{"compound": "hexagonal BaPdSb (barium palladium antimonide)", "space_group": "P6₃/mmc", "method": "DFT (r2SCAN)", "elastic shear modulus [GPa]": 21, "Young's modulus of elasticity [GPa]": 57}
{"compound": "hexagonal intermetallic UTc₂Ga", "space_group": "P6₃/mmc", "method": "DFT-PBE", "average volume per atom [A^3/atom]": 18.8}
{"compound": "PbBiO2F", "space_group": "P4/nmm", "method": "r²SCAN+rVV10", "magnetic moment [μB per atom]": 0.00}
{"compound": "rhombohedral Al₂(BO₃)F₃", "space_group": "R32", "method": "r²SCAN+rVV10", "magnetic moment [μB per atom]": 0.00}
{"compound": "CaFeF5", "space_group": "C2/c", "method": "r²SCAN+U", "formation energy [eV/atom]": -3.32}
{"compound": "triclinic PtTcCl₆ (platinum technetium chloride)", "space_group": "P1̄", "method": "r²SCAN+rVV10", "average volume per atom [A^3/atom]": 23.6}
{"compound": "hexagonal Li₃Mg₃GaGe₂ (lithium magnesium gallium germanide)", "space_group": "P6̄2m", "method": "DFT-PBE", "calculated energy gap [eV]": 0.00}
{"compound": "CNCl3", "space_group": "P212121", "method": "r²SCAN+D4", "average volume per atom [A^3/atom]": 23.4}
{"compound": "trigonal intermetallic Mg₃Bi₂", "space_group": "P3̄m1", "method": "HSE06+D3", "calculated energy gap [eV]": 0.29, "experiment": "Mg3Bi2 (amorphous): band gap = 0.15 eV (film)"}
{"compound": "Li2PdI4", "space_group": "I4/m", "method": "r²SCAN+rVV10", "ρ [g/cm^3]": 4.66, "energy relative to competing phases [meV atom⁻¹]": 72, "crystal binding energy relative to isolated atoms [eV/atom]": 2.75}
{"compound": "rhombohedral CrMoN₂ (chromium molybdenum nitride)", "space_group": "R3m", "method": "DFT (r2SCAN)", "magnetic moment [μB per atom]": 0.00}
{"compound": "Li4GeS4", "space_group": "P42/nmc", "method": "hybrid DFT (HSE06)", "calculated direct band gap [eV]": 4.33, "experiment": "Li4GeS4 (orthorhombic, Pnma): band gap = 4.13 eV"}
{"compound": "orthorhombic Ce₃U₂O₁₀ (cerium uranium oxide)", "space_group": "Immm", "method": "r²SCAN+U", "remark": "the magnetic order is undecided", "maximum on-site magnetic moment [μ_B]": 0.96, "magnetisation μ0M [T]": 0.23, "unsigned degree of spin polarisation at EF [%]": 100, "E(lowest non-FM order) − E(FM) [meV per magnetic atom]": 4}
{"compound": "rhombohedral LuBi(BO₃)₂", "space_group": "R3̄", "method": "PBEsol, harmonic", "softest optical mode frequency at q = 0 in GGA-PBEsol (negative if unstable) [cm⁻¹]": 87, "PBEsol maximum zone-center phonon frequency without the nonanalytic term [cm⁻¹]": 1229, "lowest phonon frequency at cell-doubling q-points (PBEsol, negative if imaginary) [cm⁻¹]": 3, "most negative phonon frequency (PBEsol, 0 if no imaginary modes) [cm⁻¹]": 0, "PBEsol highest phonon frequency ω_max [cm⁻¹]": 1327, "average phonon frequency (PBEsol) [cm⁻¹]": 469}
{"compound": "α-LiAlO₂", "system": "temperature: 3200", "method": "PET-MAD, by classical dynamics at 300 K", "linear CTE at 300 K (MD, universal potential) [10⁻⁶/K]": 17.9}
{"compound": "tetragonal BaCu₂S₂", "method": "DFT (r2SCAN)", "calculated energy gap [eV]": 0.74, "experiment": "BaCu2S2 (phase not stated): band gap = 2.3 eV"}
{"compound": "monoclinic Mg₂P₃I", "space_group": "C2/c", "method": "r²SCANh", "formation energy [eV/atom]": -0.67}
{"compound": "monoclinic MgSbS₂Br", "space_group": "C2/m", "method": "r²SCAN+rVV10", "average volume per atom [A^3/atom]": 23.2}
{"compound": "monoclinic Ca₃AgRuO₆ (calcium silver ruthenium oxide)", "space_group": "C2", "method": "DFT (r2SCAN)", "maximum on-site magnetic moment [μ_B]": 1.59, "magnetisation μ0M [T]": 0.00, "E(lowest non-FM order) − E(FM) [meV per magnetic atom]": -12}
{"compound": "HgCl2", "space_group": "P-3m1", "method": "rev-vdW-DF2", "average volume per atom [A^3/atom]": 25.8, "experiment": "HgCl2 (Pnma): volume = 27.37 Å³/atom (diffraction)"}
{"compound": "tetragonal UGeAs", "space_group": "I4/mmm", "method": "DFT (r2SCAN)", "maximum on-site magnetic moment [μ_B]": 1.83, "magnetisation μ0M [T]": 0.00, "unsigned degree of spin polarisation at EF [%]": 0.0, "E(lowest non-FM order) − E(FM) [meV per magnetic atom]": -67.6}
{"compound": "cubic NaPtSi (sodium platinum silicide)", "space_group": "P2₁3", "method": "DFT (r2SCAN)", "ρ [g/cm^3]": 6.28, "energy relative to competing phases [meV atom⁻¹]": 113, "crystal binding energy relative to isolated atoms [eV/atom]": 4.32, "Fermi-level density of states [per eV per atom]": 0.46}
{"compound": "hexagonal intermetallic SmPt₂Al₃", "space_group": "P6/mmm", "method": "DFT-PBE", "average volume per atom [A^3/atom]": 18.1}
{"compound": "orthorhombic intermetallic LuZn₃", "space_group": "Cmcm", "method": "DFT (r2SCAN)", "ρ [g/cm^3]": 8.83, "crystal binding energy relative to isolated atoms [eV/atom]": 2.51, "Fermi-level density of states [per eV per atom]": 0.47}